First-principles data

PBEsol run on AlAg2Co (space group P3m1) finished: mean atomic volume = 14.6 Å³ per atom
PET-MAD-S 1.6 (machine-learned potential) run on W3NbGe2Si6 (space group Cm) finished: formation energy = -0.23 eV per atom
LDA run on AlTi6SiC4 (space group P-6m2) (remark: doubtful: the average over energy may be far from the value at the Fermi level itself, and can even change the other way) finished: average DOS within approximately ±0.4 eV of the Fermi level = 0.320 states/eV per atom
PBE run on BiCsO3 (space group Pm-3m), -2.4% uniaxial strain along [001] (remark: doubtful) finished: average DOS within approximately ±0.2 eV of the Fermi level = 0.562 states/eV per atom
PBEsol run on Zn5Se2Te3 (space group Cm) finished: hole effective mass (harmonic mean over directions) = 0.194 m0
PBE run on Al2GaInN4 (space group P3m1) finished: mean atomic volume = 12.2 Å³ per atom
PBE+D3(BJ) run on Ga8TeSe7 (space group P3m1), -2.4% biaxial strain in the (0001) plane finished: hole effective mass (harmonic mean over directions) = 0.262 m0, strain energy E_s = 10.69 meV atom⁻¹, mean in-plane stress (negative in compression) = -2.828 GPa
PBEsol run on Sn2HfSiO8 (space group Pmmm), +2% biaxial strain in the (001) plane finished: mean atomic volume = 11.6 Å³ per atom
PBE+D3(BJ) run on BiTeI (space group P2_1/c) finished: theoretical smallest valence-to-conduction band gap at the same k-point = 1.077 eV; vs experimental value: BiTeI (P-3m1): band gap = 0.38 eV
PBEsol run on TiNb (space group Pm-3m) finished: theoretical density = 6.981 g/cm3, average nearest-neighbor distance ⟨d_NN⟩ = 2.791 angstrom, lattice parameter a = 3.223 angstrom, average Ti-site bond length (8 nearest neighbors) = 2.791 angstrom
PBE run on TaSe2, two-dimensional crystal finished: average nearest-neighbor distance ⟨d_NN⟩ = 2.613 angstrom, distance between the outermost atomic planes = 3.355 angstrom, lattice parameter a = 3.471 angstrom, average Ta-site bond length (6 nearest neighbors) = 2.613 angstrom
PBEsol run on rock-salt LiH, +5.4% shear strain between [110] and [001] finished: strain energy E_s = 3.484 meV atom⁻¹, shearing stress (τ) = 2.633 GPa
B3LYP run on zinc-blende AlN, at 3 GPa finished: theoretical smallest valence-to-conduction band gap at the same k-point = 6.100 eV; vs experimental value: AlN (F-43m): smallest direct gap = 5.93 eV (film, spectroscopic ellipsometry)
PBE0 run on alpha-quartz GeO2 finished: theoretical smallest valence-to-conduction band gap at the same k-point = 6.142 eV; vs experimental value: band gap = 6.6 eV (hexagonal, quartz type)
LDA+U run on dolomite (MgCaC2O6) finished: theoretical smallest valence-to-conduction band gap at the same k-point = 5.300 eV
PBEsol run on RuSnBa2O6 (space group Fm-3m) finished: theoretical density = 7.341 g/cm3, average nearest-neighbor distance ⟨d_NN⟩ = 2.179 angstrom, lattice parameter a = 8.114 angstrom, average Sn-site bond length (6 nearest neighbors) = 2.057 angstrom
PBEsol0 run on TaPb2ScO6 (space group Amm2), +0.5% uniaxial strain along [001] finished: theoretical band-gap energy = 4.48 eV
PBEsol run on ZnMgH3F (space group Amm2) finished: mean atomic volume = 9.8 Å³ per atom
PBE run on FeV9Mg3Si5 (space group P-62m) finished: mean atomic volume = 14.7 Å³ per atom
r2SCAN run on AlInSc3N5 (space group Cm), +2.4% biaxial strain in the (100) plane finished: mean atomic volume = 11.5 Å³ per atom
PET-MAD-S 1.6 (machine-learned potential) run on delta-SnAu (space group P6_3/mmc), -3% biaxial strain in the (11-20) plane finished: mean atomic volume = 22.4 Å³ per atom; vs experimental value: unstrained SnAu (P63/mmc): volume = 22.35 Å³/atom (diffraction)
PBEsol run on ZnMg2O3 (space group P-3m1), +2% biaxial strain in the (0001) plane finished: theoretical smallest valence-to-conduction band gap at the same k-point = 2.980 eV
PBEsol run on HfMgO3 (space group P4mm) (remark: doubtful: it includes the strain energy of another functional's geometry) finished: formation energy = -2.98 eV per atom
r2SCAN+D3(BJ) run on TaOBr3 (space group C2/m) finished: conduction-band effective mass = 1.99 m0